* triclinic Fe11O12 [P-1]: r2SCAN+U V/N 10.3 A^3/atom
* orthorhombic Al5As3S3 [Pmm2]: r2SCAN+rVV10 V/N 22.6 A^3/atom
* In3SnO6 [R-3]: HSE06 hybrid DFT V/N 13.4 A^3/atom
* monoclinic Cu2Ga2SeTe3 [C2]: r2SCAN meta-GGA V/N 25.9 A^3/atom
* tetragonal Ni5Pd4 [I4/mmm]: r2SCAN meta-GGA V/N 12.7 A^3/atom
* orthorhombic Ag2BaSe4Si [I222]: r2SCAN meta-GGA V/N 26.5 A^3/atom
* trigonal LuO4Y [P3m1]: r2SCAN+rVV10 V/N 13.1 A^3/atom
* orthorhombic TaW3 [Immm]: r2SCAN meta-GGA V/N 16.3 A^3/atom
* HfMn6GaSn5 [P-6m2]: r2SCAN meta-GGA V/N 18.0 A^3/atom
* UNi2Si2 [I4/mmm]: r2SCAN meta-GGA V/N 14.9 A^3/atom [experimental value: volume = 15.01 Å³/atom (diffraction)]
* triclinic As4O11Ta2 [P-1]: r2SCAN meta-GGA V/N 14.7 A^3/atom
* tetragonal GeMnNi6 [P4/mmm]: r2SCAN meta-GGA V/N 11.1 A^3/atom
* V2Cu [P21/m]: r2SCAN meta-GGA V/N 12.8 A^3/atom
* tetragonal BiIn2P [I-42d]: r2SCAN+rVV10 V/N 31.0 A^3/atom
* monoclinic Ba2O6SrU [P2_1/c]: r2SCANh V/N 17.3 A^3/atom
* tetragonal Hf6OSn2 [P4/mnc]: r2SCAN meta-GGA V/N 19.3 A^3/atom
* cubic CuGa2Rh [Fm-3m]: r2SCAN meta-GGA V/N 13.4 A^3/atom
* orthorhombic GaPtSm [Pnma]: r2SCAN meta-GGA V/N 20.1 A^3/atom
* LaCdGa [C2/m]: r2SCAN meta-GGA V/N 25.0 A^3/atom
* gudmundite (FeSSb): r2SCAN meta-GGA V/N 16.5 A^3/atom [experimental value: volume = 16.63 Å³/atom (diffraction)]
* rhombohedral Bi4S3Se3 [R3m]: r2SCAN+rVV10 V/N 27.5 A^3/atom
* Cd4Se3S [I-42m]: r2SCAN+rVV10 V/N 27.5 A^3/atom
* monoclinic BiS6Sb3 [P2_1/m]: r2SCAN+rVV10 V/N 25.0 A^3/atom
* LiMnVF6 [P321]: r2SCAN+U V/N 11.6 A^3/atom [experimental value: volume = 11.32 Å³/atom (293 K, diffraction)]